First-principles data

1. MnNiTe2 [P-3m1], (10-10) surface, 14.1 Å film: GGA-PBE vacuum work function 4.71 eV
2. bcc Fe (111) surface [No. 229], 4.0 Å film: GGA-PBE vacuum work function 3.55 eV [expt.: work function = 4.81 eV (bcc, single crystal, (111) face, photoemission)]
3. InBi, (100)-oriented film, about 12 Å thick, with Sb for the outermost Bi: GGA-PBEsol vacuum work function 4.27 eV
4. Cu2Sb-type MnAlGe [P4/nmm], (100) surface, 7.7 Å film: GGA-PBEsol vacuum work function 4.66 eV
5. MnP, (100)-oriented film, about 8 Å thick, with Te for the outermost P: r²SCAN (remark: doubtful) vacuum work function 4.29 eV
6. Ti2CoPtSi2 [P21/m], (010) surface, 7.4 Å film: GGA-PBEsol vacuum work function 4.62 eV
7. W [Im-3m], (111) surface, 4.6 Å film: LDA vacuum work function 4.28 eV [expt.: work function = 4.6 eV ((111) face, clean substrate before CO adsorption)]
8. Ni3In2Bi2 [C2/m], (001) surface, 15.4 Å film: r²SCAN vacuum work function 4.25 eV
9. WGeSi (001) surface [No. 63], 11.6 Å film: GGA-PBE vacuum work function 4.37 eV
10. 3R graphite (C), freestanding sheet, 1 layer: r2SCAN+rVV10 vacuum work function 4.28 eV [expt.: C (graphene, P63/mmc): work function = 4.34 eV (monolayer, film)]
11. Hf2TiSe6 [No. 12], freestanding sheet, 1 layer: LDA vacuum work function 5.49 eV
12. ScAl2P3 (11-20) surface [No. 187], 7.3 Å film: GGA-PBE vacuum work function 4.78 eV
13. η2-AlCu (100) surface [No. 12], 10.9 Å film: revPBE vacuum work function 3.88 eV
14. ordered FeS0.5Se0.5 [No. 99], freestanding sheet, 1 layer: rev-vdW-DF2 (remark: doubtful) vacuum work function 4.99 eV
15. MoRuP (10-10) surface [No. 189], 21.0 Å film: GGA-PBE vacuum work function 4.07 eV
16. BaNiS2 (100) surface [No. 129], 6.6 Å film: GGA-PBE vacuum work function 3.92 eV
17. Ir2Cu (101) surface [No. 140], 5.3 Å film: PW91 vacuum work function 5.07 eV
18. WMoN2 [P3m1], (11-20) surface, 8.7 Å film: GGA-PBEsol vacuum work function 4.24 eV
19. CaBe2Ge2-type LaIr2Si2 (100) surface, 6.3 Å film: GGA-PBEsol vacuum work function 3.98 eV
20. HfNi2Si2 (100) surface [No. 139], 7.4 Å film: WC vacuum work function 4.52 eV
21. L12 MgAg3 [Pm-3m], (111) surface, 9.4 Å film: LDA (remark: doubtful) vacuum work function 4.66 eV
22. PdTe2, (10-10)-oriented film, about 11 Å thick: GGA-PBE vacuum work function 4.83 eV
23. TaWMo2 [Cmm2], (010) surface, 9.1 Å film: r²SCAN vacuum work function 4.72 eV
24. CoFe (010) surface [No. 65], 10.0 Å film: PW91 vacuum work function 4.16 eV